At the r²SCAN+rVV10 level, Mn2SiSe4 (Pnma) shows a theoretical density of 4.78 g/cm³, an energy above the convex hull of competing phases of -1 meV atom⁻¹ and an E_coh of 3.97 eV atom⁻¹. As measured, Mn2SiSe4 (Pnma) has a density of 4.66 g/cm³ (orthorhombic, X-ray density). At the r²SCAN+rVV10 level, TlBa2GdTe4 (Fmm2) shows a maximum atomic magnetic moment μ_max of 7.05 μ_B, a saturation magnetic polarisation Js of 0.00 T and an energy change from FM to the most stable non-FM ordering of -5 meV per magnetic atom. At the r²SCANh level, PoO2 (Pbcn) (no spin) shows a computed energy gap of 3.47 eV. At the r²SCAN+rVV10 level, RbAlS2 (C2) shows a net magnetization of 0.00 μ_B/atom. At the r²SCAN+rVV10 level, Cs2PbCdTe4 (I-42m) shows an E_f of -0.75 eV atom⁻¹. According to PBE, TmRh4B4 (P4_2/nmc) (remark: 4f levels left out) has a computed energy gap of 0.00 eV. In experiments on TmRh4B4 (P42/nmc), the band gap is 0 eV (a metal, no gap). According to r2SCAN, RbLaTi2O6 (Pmm2) has an energy above the convex hull of competing phases of 5 meV atom⁻¹. At the r2SCAN level, Bi2FeSe4 (C2/m) shows a maximum atomic magnetic moment μ_max of 3.42 μ_B, a saturation magnetic polarisation Js of 0.00 T and an energy change from FM to the most stable non-FM ordering of -24 meV per magnetic atom.